{"compound": "Pb3Sn2SSe4", "space_group": "R3m", "system": "(11-20) face, 8.5 Å film", "method": "HSE06", "calculated energy band gap [eV]": 1.48}
{"compound": "SnGe2S3Se3", "space_group": "P31m", "method": "LDA", "remark": "doubtful: the gap is so narrow that the bands may be crossed or inverted", "calculated energy band gap [eV]": 0.13}
{"compound": "GeSiO4", "space_group": "C2221", "method": "PBEsol", "calculated energy band gap [eV]": 4.33}
{"compound": "TiAl2", "system": "(010) film, about 12 Å thick, with Si for the outermost Al", "method": "PBEsol", "calculated energy band gap [eV]": 0.00}
{"compound": "Co", "system": "(111) film, about 10 Å thick, with Cu for the outermost Co", "method": "PBE", "calculated energy band gap [eV]": 0.00}
{"compound": "ordered Ga0.5Al0.5N", "system": "(110)-oriented film, about 8 Å thick ({100} on the underlying cubic axes), with B for the outermost Al", "method": "LDA", "calculated energy band gap [eV]": 0.00}
{"compound": "AgInSe2", "space_group": "P4/nmm", "system": "(100) face, 7.8 Å film", "method": "PBE", "remark": "doubtful: the gap is so narrow that the bands may be crossed or inverted", "calculated energy band gap [eV]": 0.06, "experiment": "bulk AgInSe2 (I-42d): band gap 1.19 eV (optical transmission edge)"}
{"compound": "Au2AgSn", "space_group": "P-6m2", "method": "PBEsol", "calculated energy band gap [eV]": 0.00}
{"compound": "C54 TiGe2", "system": "(100) face, 3.8 Å film", "method": "LDA", "calculated energy band gap [eV]": 0.00, "experiment": "bulk TiGe2 (Fddd): band gap 0 eV (metallic, no gap)"}
{"compound": "MoN", "system": "(11-20)-oriented film, about 9 Å thick, with Ti for the outermost Mo", "method": "PBEsol", "calculated energy band gap [eV]": 0.00}
{"compound": "zinc-blende Sn0.5Ge0.5", "system": "(110) face, 10.8 Å film, hydrogen-capped", "method": "PBEsol", "calculated energy band gap [eV]": 0.48}
{"compound": "c-BP", "system": "(110) face, 9.6 Å film", "method": "HSE06", "calculated energy band gap [eV]": 1.23, "experiment": "bulk BP (F-43m): band gap 2.0 eV (298 K)"}